K2SeO [P63mc] | DFT (PBE) | formation energy -0.99 eV/atom
Ga5AlP6 [Cm], +2% biaxial strain in the (001) plane, other dimensions held | optB88-vdW | theoretical band gap 1.33 eV
TiWAl2 [Pmmm] | PBE+SOC | density of states within about 0.2 eV of the Fermi level 0.527 states/eV per atom | mean Fermi velocity 3.945 10⁵ m/s
PtAu [Pm-3m] | PET-MAD-S 1.6 (machine-learned potential) | volume 16.6 Å³/atom
YSc2In2N5 [Imm2] | r2SCAN meta-GGA | volume 12.5 Å³/atom
AuAlO2 [R-3m] | SevenNet-l3i5 (machine-learned potential) | lowest optical phonon at the zone centre (negative if imaginary) -86.24 cm⁻¹
delafossite CuTaN2 [R-3m] | r2SCAN meta-GGA | volume 12.4 Å³/atom; vs observed: volume 12.38 Å³/atom (293 K, diffraction)
SrTiO3 [R3m] | DFT (PBE) | volume 12.3 Å³/atom; vs observed: SrTiO3 (Pm-3m): volume 11.91 Å³/atom (diffraction)
Co2MnNi3O8 [R-3m] | PBE+U | lattice constant a 5.855 Å | lattice constant c 14.54 Å
TaAg3 [Pm-3m] | DFT (PBEsol) | density 12.22 g/cm³ | mean distance to the nearest neighbour 2.894 Å | lattice constant a 4.093 Å | mean distance from the Ag site to its 12 nearest neighbours 2.894 Å
gamma-Nb4N3 | DFT-LDA | density of states within about 0.2 eV of the Fermi level 0.403 states/eV per atom
Y2HfSiO7 [Cm] | DFT (PBE) (remark: doubtful: it includes the strain energy of another functional's geometry) | formation energy -3.35 eV/atom